compound & space group & case & functional & volume per atom [Å3/atom] & measured \\
\hline
rhombohedral HgMnO$_3$ & - & - & r2SCAN+U & 11 & - \\
Hf$_2$GeTe$_2$ & P$\bar{3}$m1 & - & r2SCAN+rVV10 & 26 & - \\
HgZnGeTe$_4$ & I$\bar{4}$ & - & r2SCAN+rVV10 & 31 & - \\
CaLaBi & I4/mmm & - & r2SCAN+rVV10 & 33 & - \\
monoclinic ZrO$_2$ & P2$_1$/c & - & vdW-DF3-opt2 & 12 & volume = 11.70 Å³/atom (diffraction) \\
ErGa4 & Cmmm & - & DFT (r2SCAN) & 19 & - \\
RbAgHfTe$_3$ & P2$_1$/m & - & r2SCAN+rVV10 & 32 & volume = 31.51 Å³/atom (diffraction) \\
NaBi & Pm$\bar{3}$m & nonmagnetic calculation & r2SCAN+rVV10 & 27 & - \\
CaBeI4 & Cmcm & - & r2SCAN+rVV10 & 37 & - \\
GeF$_2$ & P4$_1$2$_1$2 & - & DFT (r2SCAN) & 16 & GeF2 (P212121): volume = 16.73 Å³/atom (diffraction) \\
Bi2HgTe3 & P-3m1 & - & DFT (r2SCAN) & 36 & - \\
Cs$_2$RbAlF$_6$ & Fm$\bar{3}$m & - & DFT (r2SCAN) & 18 & - \\
YN & P6$_3$/mmc & nonmagnetic calculation & DFT (r2SCAN) & 17 & YN (Fm-3m): volume = 14.50 Å³/atom (diffraction) \\
YPaPt$_4$ & I4mm & - & DFT (r2SCAN) & 19 & - \\
BaS$_2$ & C2/c & - & DFT (r2SCAN) & 30 & volume = 29.04 Å³/atom (diffraction) \\
La$_2$RhGe$_3$ & P$\bar{6}$m2 & - & DFT (r2SCAN) & 23 & - \\